Simulation summary

At the vdW-DF3-opt2 level, RbBrF₂ (space group P6₃/mmc, #194) (+1.5% shear deformation between [0001] and [11̄00]) shows a calculated energy gap of 2.62 eV. According to HSEsol, Sc₂ZnAl (space group P4/mmm, #123) has a calculated energy gap of 0.00 eV. According to HSE03, SrPbMg₂O₂S₂ (space group P3m1, #156) has a calculated energy gap of 3.37 eV. At the vdW-DF-cx level, Cu2SiS3 (space group Imm2) shows a calculated energy gap of 0.24 eV. As measured, Cu2SiS3 (Cc) has a band gap of 2.56 eV (powder). According to LDA, GaScIn2N4 (space group Cm) has a calculated energy gap of 1.06 eV. According to AM05, Cd₉Li (space group P4/mmm, #123) has a calculated energy gap of 0.00 eV. At the HSE06 level, wurtzite cadmium(II) selenide shows a calculated energy gap of 1.54 eV. Experimentally, it has a band gap of 1.74 eV (hexagonal). At the mBJ level, wurtzite indium(III) nitride ((101̄0) biaxial strain, ε = -3%) shows a calculated energy gap of 0.84 eV. Measurements on unstrained InN (wurtzite, P63mc) find a band gap of 0.7 eV (298 K, approximate). According to PBEsol, A7 elemental antimony ((101̄0) biaxial strain, ε = -1.5%) has a calculated energy gap of 0.00 eV. Experimentally, unstrained Sb (amorphous) has a band gap of 0.1 eV. At the AM05 level, BaNi₂Ti₂O₇ (space group I4/mmm, #139) (remark: not the ground state) shows a calculated energy gap of 0.00 eV. According to PBEsol+DMFT, RhPtCu₄ (space group P4/mmm, #123) has a calculated energy gap of 0.00 eV. At the HSEsol level, Ti2CuPd5 (space group I4/mmm) (-2.4% biaxial strain in the (001) plane) shows a calculated energy gap of 0.00 eV. According to HSE06, FrKI2 (space group R-3m) has a calculated energy gap of 4.57 eV. According to r²SCAN+D3(BJ)+SOC, SnSTe (space group I2₁2₁2₁, #24) (-3% [100] uniaxial strain, lateral dimensions fixed) has a calculated energy gap of 0.97 eV. At the HSE06 level, BaGa₂Se₂Te₂ (space group Cccm, #66) shows a calculated energy gap of 1.88 eV. At the LDA level, Hf₂ZrAlC₄ (space group Pmmm, #47) shows a calculated energy gap of 0.00 eV.